compound	space group	case	method	calculated bandgap [eV]	experimental value
monoclinic ordered SnS1.25Se0.75	Cm, no. 8	-3% biaxial strain in the (001) plane, other dimensions held	LDA	0.2	unstrained SnS1.25Se0.75 (alloy, P-3m1): optical gap 1.71 eV (300 K, piezoreflectance)
monoclinic HfSiO4	P21/c, no. 14	-	PBEsol+U	3.0	HfSiO4 (amorphous): band gap 6.0 eV
TaS2	-	sheet, -0.8% biaxial strain in its plane	PW91	0.0	-
orthorhombic AuAg2Sn3	Cmmm, no. 65	-	LDA	0.0	-